Computed values

Compound & Symmetry & System & Theory & Remark & Result & experimental value \\
\hline
(100)-oriented CoPd$_{3}$ surface & I4/mmm, no. 139 & 3.8 Å thick layer & MACE-MPA-0 (machine-learned potential) & - & γ$_{surf}$ 1.47 J/m² & - \\
(001)-oriented barium indium oxide surface & C2/m, no. 12 & 5.9 Å thick layer & DFT-HSE06 & - & theoretical band gap E$_{g}$ 2.59 eV & Ba2In2O5 (Ima2): optical gap = 2.94 eV (at an unstated temperature, by diffuse reflectance spectroscopy, on a polycrystal) \\
SrCaU2O8 & P2/m & neutral O vacancy (site 2 of 4), 24-atom cell, from the pure elements & MACE-MPA-0 (machine-learned potential) & - & formation enthalpy 2.06 eV & - \\
In$_{2}$GaAlN$_{4}$ & I$\bar{4}$, no. 82 & - & SCAN & - & theoretical largest gap near E$_{F}$ 1.293 eV; theoretical gap between the highest occupied and lowest unoccupied levels 1.293 eV & - \\
SrLa5In4 & P4/mmm & Cd substituting for In (site 2 of 2), 1 in 16 & DFT-r2SCAN & - & electronic density of states near the Fermi level (within about 0.4 eV) 0.969 states/eV per atom & - \\
Ba2RhAgN & P4/mmm & - & DFT-PBEsol & - & mean atomic volume 24.3 Å³/atom & - \\
Ga$_{4}$P$_{2}$SbAs & Pm, no. 6 & - & DFT-PBEsol & - & G$_{VRH}$ 41.98 GPa; Hill Young's modulus E$_{H}$ 104.9 GPa; largest normal-mode wavenumber at the simulation cell's Brillouin-zone center 363.7 cm⁻¹; mixing energy relative to Ga$_{2}$PSb and Ga$_{2}$PAs in the Pmc21 structure 13.67 meV per atom; ν$_{H}$ 0.250; empirical Vickers hardness estimate 6.339 GPa & - \\
La$_{6}$Pd$_{9}$Au$_{3}$Si$_{2}$Sb$_{10}$ & P2, no. 3 & distant dopant pair & DFT-r2SCAN & doubtful: the reference from which the result counts may be unsound & pair interaction energy (negative = attractive) -0.197 eV & - \\
(100)-oriented CdSnZn$_{2}$Te$_{4}$ surface & C2/m, no. 12 & 20.5 Å thick layer & DFT-HSE06 & doubtful: it includes the strain energy of another functional's geometry & γ$_{surf}$ 0.17 J/m² & - \\
Sr$_{3}$Cr$_{2}$O$_{8}$ & C2, no. 5 & neutral missing Sr atom (VSr) (10-fold site), vs. pure elements, 26 atoms/cell & DFT-r2SCAN & doubtful & formation enthalpy 5.30 eV & - \\
(0001)-oriented Ta$_{5}$Mo$_{2}$ surface & R$\bar{3}$m, no. 166 & 19.5 Å thick layer & PET-MAD-S 1.6 (machine-learned potential) & - & γ$_{surf}$ 3.47 J/m² & - \\
(001)-oriented Ta$_{2}$RuSi$_{2}$ surface & C2/m, no. 12 & 7.9 Å thick layer & DFT-HSE06 & doubtful: it includes the strain energy of another functional's geometry & γ$_{surf}$ 2.86 J/m² & - \\